Computed values

| compound | symmetry | theory | net spin moment [μB/atom] | lab value |
|---|---|---|---|---|
| Ac2CuFeO6 | R-3 | r²SCAN+U | 0.30 | - |
| BO3Tl3 | P6_3/m | r2SCAN | 0.00 | - |
| CoKS2 | I-42d | r2SCAN | 0.00 | - |
| BaNi2O6Th | Fm-3m | r²SCAN+U | 0.20 | - |
| BCaF5 | C2/c | PBE | 0.00 | - |
| Cu2MgI4 | P-3m1 | r²SCAN+rVV10 | 0.00 | - |
| RbNbTe3 | Pnna | r²SCAN+rVV10 | 0.00 | - |
| AlCo4Y | P6_222 | r2SCAN | 1.05 | AlCo4Y (alloy, P6/mmm): saturation moment per atom = 0.7 μB (4 K, magnetisation to 9 T) |
| MnNb2O9Sr3 | P321 | r²SCAN+U | 0.00 | - |
| CaCoOsSi2 | I-4m2 | r2SCAN | 0.00 | - |
| LaMn2NaSi2 | P4mm | r2SCAN | 0.00 | - |
| LiN3PSc | Cc | HSE06 | 0.00 | - |
| CsSrCo4O7 | R3 | r²SCAN+U | 0.08 | - |
| Cs3LiPb4 | Cmcm | r2SCAN | 0.00 | - |
| Ca2O6TcV | P2_1/c | r²SCAN+U | 0.00 | - |
| As2SSn | Pmn2_1 | r²SCAN+rVV10 | 0.00 | - |